Q: What does SCAN give for manganosite (MnO) (remark: in its own antiferromagnetic order)?
A: The total magnetic moment per atom is 0.0 μB/atom.

Experiment gives Na2CdGe2S6 (Cc) a volume of 23.93 Å³/atom (293 K, diffraction).
Task: estimate the LAK result for Na2CdGe2S6 [Cc].
Answer: mean atomic volume 25 Å³ per atom

In experiments on MnF2 (P42/mnm), the longitudinal speed of sound is 5.779 km/s (rutile, 300 K, Hill average of single-crystal constants, pulse ultrasonic), the transverse speed of sound is 2.802 km/s (rutile, 298 K, isotropic Hill average from single-crystal elastic constants, ultrasonic pulse) and the Debye temperature is 393 K (from elastic constants).
Task: estimate the vdW-DF2 result for rutile MnF2.
Answer: P-wave velocity 5.66 km s⁻¹, transverse sound speed c_T 2.64 km s⁻¹ and θ_D 358 K

Q: What does r2SCAN+rVV10 give for ilmenite CoTiO3 (remark: the highest polar mode's)?
A: The Γ-point TO mode frequency is 674 cm⁻¹.

Q: What does PBE+D3 give for dimorphite (As4S3) [Pnma]?
A: The isotropic modulus of rigidity is 7.27 GPa, the E (polycrystalline average) is 18.2 GPa, the aggregate Poisson's ratio is 0.252, the elastic constant C11 is 22.0 GPa, the elastic constant C12 is 8.6 GPa and the elastic constant C13 is 7.7 GPa.

In the lab, BAs (F-43m) shows a highest zone-centre phonon of 698 cm⁻¹ (zinc blende, single crystal, 294 K, Raman spectroscopy).
Task: estimate the optB86b-vdW result for cubic BAs [F-43m] (remark: without LO-TO splitting).
Answer: highest optical phonon frequency at Γ 681 cm⁻¹

Experimentally, Cs2NaFeCl6 (Fm-3m) has an optical gap of 2.1 eV (roughly, at room temperature, by optical absorption and photoluminescence, on a single crystal).
Q: What does AM05 give for double perovskite Cs2NaFeCl6?
A: The calculated E_g^dir is 0.73 eV.

As measured, Mg2SiO4 (Pnma) has a formation enthalpy of -2174 kJ/mol (298 K).
Task: estimate the revPBE+D3 result for forsterite (Mg2SiO4).
Answer: ΔH_f -2.8 eV atom⁻¹

Task: estimate the LDA result for AuCu3-type TmIn3.
Answer: ΔH_f -0.5 eV atom⁻¹

Task: estimate the PBEsol result for marcasite-type FeSe2 [Pnnm].
Answer: isotropic modulus of rigidity 103 GPa, E (polycrystalline average) 249 GPa, aggregate Poisson's ratio 0.201, elastic constant C11 243 GPa, elastic constant C12 54.4 GPa and elastic constant C13 101 GPa

In experiments on Rb2Cu2TiS4 (P42/mcm), a = 5.605, c = 13.154 Å (153 K, X-ray diffraction).
Task: estimate the PBEsol result for Rb2Cu2TiS4 [P42/mcm].
Answer: lattice parameter a 5.522 Å and c-axis length 13.104 Å

Q: What does LDA give for danburite (CaSi2B2O8)?
A: The ΔH_f is -3.1 eV atom⁻¹.

Experimentally, Ti3GeC2 (P63/mmc) has a = 3.09, c = 17.764 Å (powder X-ray diffraction).
Task: estimate the r2SCAN+rVV10 result for Ti3GeC2 [P63/mmc].
Answer: lattice parameter a 3.084 Å and c-axis length 17.762 Å

Task: estimate the PBE result for NaBO2 [R-3c].
Answer: calculated E_g^dir 4.11 eV

Experiment gives Zr2Ga (I4/mcm) a volume of 20.39 Å³/atom (diffraction).
Task: estimate the PET-MAD (a learned potential that was trained on r2SCAN), at its own relaxed structure and not DFT's result for Zr2Ga [I4/mcm].
Answer: mean atomic volume 21 Å³ per atom

As measured, SiC (F-43m) has an electronic permittivity of 6.52.
Q: What does PBE+D3 give for 3C-SiC?
A: The ion-clamped dielectric constant is 6.94.